Computed values

When Fe substituting for In in AgInTe2 (I-42d) (1 in 10) is calculated with HSE06 (remark: doubtful), the calculated widest gap in the density of states around EF is 0.957 eV and the calculated E_LUMO − E_HOMO is 0.957 eV. Measurements on undoped AgInTe2 (I-42d) find a band gap of 0.96 eV.